Crystal & Symmetry & Case & Method & Remark & Result & experiment \\
\hline
In2GaAlN4 & I-4 & neutral Al-on-In antisite (site 1 of 2), 32-atom cell, from the pure elements & PBE+D3(BJ) & doubtful: it includes the strain energy of another functional's geometry & formation energy -2.49 eV & - \\
TiMo & Cmmm & (100) surface, 11.1 Å film & SevenNet-l3i5 (machine-learned potential) & - & E$_{surf}$ 2.13 J/m² & - \\
Hg$_{2}$SeTe$_{2}$Zn & I-4m2 & (100) surface plane, film 6.7 angstroms in thickness & DFT (PBE) & - & valence band maximum below the vacuum level 5.08 eV & - \\
SSeW & P-3m1 & neutral sulfur-site vacancy (V$_\text{S}$), 24-site supercell & PBE0@PBE & - & calculated maximum gap around the Fermi energy 1.570 eV; calculated highest occupied to lowest unoccupied eigenvalue gap 1.570 eV & SSeW (P3m1): optical gap 1.9 eV (film, 1 layer, 0 K, photoluminescence) \\
LaNi4Pt & Cmmm & - & optB88-vdW & - & ΔE$_{f}$ -0.50 eV per atom & - \\
ordered WS$_{1.5}$Se$_{0.5}$ & P3m1 & neutral sulfur-site vacancy (V$_\text{S}$) (site 2 of 3), 24-atom cell, chemical potentials of the pure elements & rev-vdW-DF2 & - & formation energy 3.46 eV & - \\
NaAlGe & P4/nmm & (100) surface, 10.4 Å film & DFT (r2SCAN) & - & work function Φ 3.61 eV & - \\
InN$_{3}$ScY & C2/m & (100) surface plane, film 14.7 angstroms in thickness & PET-OMat-S (machine-learned potential) & - & E$_{surf}$ 2.10 J/m² & - \\
Ni$_{2}$S$_{2}$Tl & - & (101) slab, roughly 7 Å in thickness, outermost S sites occupied by Te & DFT (PBEsol) & - & work function Φ 4.36 eV & - \\
C$_{4}$Ta$_{3}$Ti & Pmmm & neutral titanium-on-tantalum antisite defect (Ti$_\text{Ta}$) (site 1 of 2), 32-atom cell, chemical potentials of the pure elements & PET-OMat-S (machine-learned potential) & - & formation energy -0.72 eV & - \\
diamond-cubic Ge & Fd-3m & - & DFT-LDA & - & longitudinal wave velocity of the polycrystalline aggregate 5.151 km/s; transverse sound velocity v$_{t}$ of the polycrystalline aggregate 3.166 km/s; Debye temperature from elastic wave velocities 372.0 K & longitudinal speed of sound 5.41 km/s, transverse speed of sound 3.1 km/s (293 K), Debye temperature 374 K (diamond, 300 K) \\
BaS2 & Cmcm & (001) surface, 12.0 Å film & DFT (PBEsol) & - & valence band maximum below the vacuum level 3.83 eV & - \\
ordered GaP$_{0.8}$Sb$_{0.2}$ & Imm2 & (100) surface plane, film 6.0 angstroms in thickness & DFT (PBE) & - & valence band maximum below the vacuum level 5.23 eV & - \\
TaW$_{2}$ & Fmmm & (001) surface plane, film 6.8 angstroms in thickness & DFT (PBEsol) & - & E$_{surf}$ 3.62 J/m² & - \\
ordered PbTe$_{0.5}$S$_{0.25}$Se$_{0.25}$ & Pmmm & - & DFT (r2SCAN) & doubtful & hole effective mass m$_{h}$* harmonically averaged over directions 0.107 m₀ & - \\
HfTiN2 & P4/mmm & - & BLYP & - & mean density of states in a window of roughly ±0.2 eV centred on E$_{F}$ 0.415 states/eV per atom; ⟨v$_{F}$⟩ 7.186 10⁵ m/s & - \\